Benchmark for NaYTe4O10 (P42/nbc)

### Volume
| source | value | notes |
|---|---|---|
| optB86b-vdW | 16.83 Å³/atom | calculated |
| HSEsol | 16.43 Å³/atom | calculated |
| r2SCAN meta-GGA | 16.95 Å³/atom | calculated |
| RPBE | 18.71 Å³/atom | calculated |
| revPBE | 18.49 Å³/atom | calculated |
| DFT (PBE) | 17.71 Å³/atom | calculated |
| PBE0 | 17.07 Å³/atom | calculated |
| revTPSS | 17.08 Å³/atom | calculated |
| DFT-LDA | 15.94 Å³/atom | calculated |
| HSE06 hybrid DFT | 16.83 Å³/atom | calculated |
| LAK | 17.28 Å³/atom | calculated |
| BEEF-vdW | 17.83 Å³/atom | calculated |
| vdW-DF-cx | 16.74 Å³/atom | calculated |
| DFT (PBEsol) | 16.74 Å³/atom | calculated |
| lab | 16.82 Å³/atom | 298 K, diffraction |

### Lattice constant a
| source | value | notes |
|---|---|---|
| HSE06 hybrid DFT | 8.979 Å | calculated |
| r2SCAN meta-GGA | 8.987 Å | calculated |
| DFT-LDA | 8.782 Å | calculated |
| DFT (PBEsol) | 8.947 Å | calculated |
| vdW-DF3-opt2 | 8.931 Å | calculated |
| vdW-DF-cx | 8.934 Å | calculated |
| r²SCAN+D4 | 8.934 Å | calculated |
| r²SCAN+rVV10 | 8.914 Å | calculated |
| SCAN | 8.959 Å | calculated |
| r²SCAN0 | 8.942 Å | calculated |
| PBE0 | 9.028 Å | calculated |
| DFT (PBE) | 9.121 Å | calculated |
| HSE06+D3 | 8.849 Å | calculated |
| r²SCAN+D3 | 8.923 Å | calculated |
| lab | 8.934 Å | 298 K, diffraction |

### Lattice constant c
| source | value | notes |
|---|---|---|
| r²SCAN+D3 | 13.37 Å | calculated |
| DFT (PBE) | 13.61 Å | calculated |
| DFT-LDA | 13.23 Å | calculated |
| RPBE | 13.82 Å | calculated |
| revPBE+D3 | 13.53 Å | calculated |
| r²SCANh | 13.38 Å | calculated |
| HSE06+D3 | 13.27 Å | calculated |
| PBE0 | 13.41 Å | calculated |
| r²SCAN+rVV10 | 13.35 Å | calculated |
| DFT (PBEsol) | 13.38 Å | calculated |
| BLYP | 13.95 Å | calculated |
| HSE06 hybrid DFT | 13.36 Å | calculated |
| r2SCAN meta-GGA | 13.38 Å | calculated |
| revPBE | 13.78 Å | calculated |
| lab | 13.485 Å | 298 K, diffraction |